- LaB12Si (No. 123): revTPSS electronic DOS in a window of about ±0.4 eV centered on the Fermi energy 0.138 states/eV per atom
- platinum cadmium germanide Pt3Cd3Ge2 (No. 25): PET-OMAD-S (machine-learned potential) (remark: doubtful: it relaxed to a cell whose proportions differ from the given one's by over 8%) V/N 18 A^3/atom
- wurtzite mercury selenide (No. 186): GGA-PBE (remark: doubtful) c44 10.95 GPa, ν_VRH 0.366, longitudinal sound velocity v_l (polycrystalline) 2.796 km/s, transverse elastic wave velocity in the polycrystal 1.284 km/s, Debye temperature from elastic wave velocities 137.3 K [lab value: HgSe (F-43m): Poisson's ratio 0.361 (isotropic average of measured elastic constants); HgSe (zincblende, F-43m): Debye temperature 151 K (from elastic constants, low-temperature limit)]
- titanium chromium nitride Ti7CrN8 (No. 164): GGA-PBEsol enthalpy of formation -1.6 eV atom⁻¹
- SiPH6F, 2D sheet: DFT-LDA average electron effective mass 0.48 m_e
- hafnium titanium tin oxide Hf2TiSnO8 (No. 71): GGA-PBEsol unit-cell parameter a 6.300 Å, lattice parameter b 6.686 Å, lattice parameter c 6.741 Å, crystal density 7.620 g/cc, mean NN distance 2.007 Å, d_min(Hf–first shell) 2.060 Å
- ordered Sc0.5Ga0.5N (No. 166), under uniaxial strain of +1.5% in the [0001] direction: MACE-MPA-0 (machine-learned potential) V/N 11 A^3/atom
- Ti2PtNiSn2 (R3m): MACE-MPA-0 (machine-learned potential) c44 52.99 GPa